First-principles data

compound & symmetry & method & result & measured \\
\hline
magnesium tungsten fluoride MgWF6 & No. 148 & r²SCAN+U & density 5.00 g/cm³; formation energy ΔEcp relative to the most competing phases -43 meV atom⁻¹ & - \\
Ca3Pd2Sn2 & Pbcm & r2SCAN meta-GGA & B0 57 GPa & - \\
hafnium nickel germanide Hf3NiGe3 & No. 12 & r2SCAN meta-GGA & atomic volume 16.8 Å³/atom & - \\
bixbyite indium oxide & No. 206 & G0W0@r²SCAN, before the exciton & calculated fundamental gap from G0W0 without electron–hole interaction 2.85 eV & - \\
scandium ruthenium silicide Sc2RuSi2 & No. 12 & r²SCAN, harmonic & r2SCAN wavenumber of the lowest Γ-point optical phonon (negative when imaginary) 122 cm⁻¹; r2SCAN wavenumber of the highest optical mode at Γ excluding the non-analytical term 421 cm⁻¹; lowest phonon frequency at cell-doubling wave vectors from r2SCAN (negative values denote imaginary modes) 60 cm⁻¹; largest imaginary phonon frequency (r2SCAN, given as negative, 0 if none) 0 cm⁻¹; r²SCAN maximum phonon frequency ω_max 439 cm⁻¹; r2SCAN phonon frequency averaged over all modes 240 cm⁻¹ & - \\
ceria (CeO2) & Fm-3m & DD-r²SCANH with spin-orbit coupling & calculated bandgap energy 3.44 eV & optical gap = 3.25 eV (from O 2p to Ce 4f states, at an unstated temperature, by diffuse reflectance) \\
CuAl3As2Se2 & No. 115 & r²SCAN+rVV10 & electron effective mass 0.44 m_0 & - \\
(11-20)-oriented intermetallic Ti2Co3Sn surface & No. 164 & r2SCAN meta-GGA & surface energy 2.10 J/m2 & - \\